* C6N6O3 [P21/c], at 6 GPa: rVV10 volume 10.4 Å³/atom; vs observed: C6N6O3 (P21/c) at ambient pressure: volume 13.90 Å³/atom (293 K, diffraction)
* MgInSnSb [P4mm], under uniaxial strain of -1.5% in the [001] direction: WC (remark: doubtful) density of states within about 0.2 eV of the Fermi level 0.423 states/eV per atom, mean Fermi velocity 9.281 10⁵ m/s
* Ar [Fm-3m], 4 GPa: LDA computed smallest direct gap 8.957 eV; vs observed: Ar (solid, Fm-3m) at ambient pressure: band gap 14.16 eV
* Zr3V2C3N2 [I4/mmm]: PBEsol formation energy -1.06 eV/atom